Simulation summary

MgPd₂Ga in Cmcm / r2SCAN+SOC / atomic volume: 15 Å^3/atom
YPtNi in Imma / r²SCAN / atomic volume: 17 Å^3/atom
AuIn₂Cu₂Sb in R3̄m / r²SCAN / atomic volume: 20 Å^3/atom
CaY₃ in P6̄m2 / PBEsol / atomic volume: 33 Å^3/atom
ScIn₂AlO₆ in C2/m / r2SCAN+D3(BJ)-ATM / atomic volume: 11 Å^3/atom
Pt₂Ge₃SeTe₄ in Imm2 / HSE06 / atomic volume: 23 Å^3/atom
ScAgW₂O₈ in I4̄m2, at 7.5 GPa / r²SCAN / atomic volume: 13 Å^3/atom
ZrGeO₄ in Cmmm / WC / atomic volume: 11 Å^3/atom [expt.: ZrGeO4 (I41/a): volume = 10.41 Å³/atom (diffraction)]
PtNiRu₂ in P4/mmm / r²SCAN / atomic volume: 13 Å^3/atom
BeGa₂SiN₄ in I4̄2m / PET-OMAD-S (machine-learned potential) / atomic volume: 10 Å^3/atom
Ni2ScGe2 in I4/mmm / optB88-vdW / atomic volume: 15 Å^3/atom
Y₂Ni₃P₄ in P4̄m2 / r²SCAN / atomic volume: 15 Å^3/atom
CoCu₂In in P4/mmm / MACE-MPA-0 (machine-learned potential) / atomic volume: 14 Å^3/atom
1T-HfSe₂ in P3̄m1, +0.8% uniaxial strain along [1-100] / rev-vdW-DF2 / atomic volume: 25 Å^3/atom
Cs₃K₃BrCl₂I₃ in Cm / r²SCAN / atomic volume: 45 Å^3/atom
Ge₆SiC in P3m1, +0.75% biaxial strain in the (0001) plane / PBEsol / atomic volume: 20 Å^3/atom
Ca₆Mg₂N in Fm3̄m / r²SCAN / atomic volume: 31 Å^3/atom
Ti₂VGeSi₅ in C2 / r²SCAN / atomic volume: 14 Å^3/atom
BaAu in P6₃/mmc / r2SCAN+rVV10 / atomic volume: 34 Å^3/atom [expt.: BaAu (Pnma): volume = 32.83 Å³/atom (diffraction)]
Zr₄NiCu in I422 / r²SCAN / atomic volume: 19 Å^3/atom
KAgAlF₆ in C2 / HSE06 / atomic volume: 16 Å^3/atom
BaSrO₈ in C2 / PBEsol / atomic volume: 13 Å^3/atom
InAl₃AsBi₃ in Amm2 / rev-vdW-DF2 / atomic volume: 32 Å^3/atom
AlB₂P₃ in P3m1 / PBEsol / atomic volume: 14 Å^3/atom